Calculated properties

We ran r²SCAN+rVV10 on stannic iodide in P-43m and found that its atomic volume is 45 Å³/atom. Measurements on SnI4 (Pa-3) find a volume of 46.07 Å³/atom (diffraction). We ran GGA-PBE on BaLa2PdO5 in P4/mbm and found that its atomic volume is 16 Å³/atom. We ran r²SCAN on LiYMgPt in F-43m and found that its atomic volume is 19 Å³/atom. We ran HSE on RbNa2AuS2 in C2/m and found that its atomic volume is 28 Å³/atom.